Computed values

Compound  Symmetry  Functional  Bulk elastic modulus [GPa]  experiment
CuAu-ordered InGaSb2  P-4m2  optB88-vdW  41  -
rock-salt LaSb  Fm-3m  PBE  52  bulk modulus = 71.5 GPa (powder, high-pressure X-ray diffraction)
ZrSiGe2  P3m1  PET-OMat-S (machine-learned potential)  77  -
LaAgSeTe  P21/c  SevenNet-0+D3(BJ) (machine-learned potential)  61  -
zinc-blende CdTe  F-43m  r2SCAN  41  bulk modulus = 42.4 GPa
rock-salt VN  -  PET-MAD-S 1.6 (machine-learned potential)  283  VN (Fm-3m): bulk modulus = 267.7 GPa (film, from elastic constants measured by line-focus acoustic microscopy)
Co  Fm-3m  r2SCAN+rVV10  223  bulk modulus = 182 GPa (300 K)
wurtzite SiGe  P63mc  PBE  75  -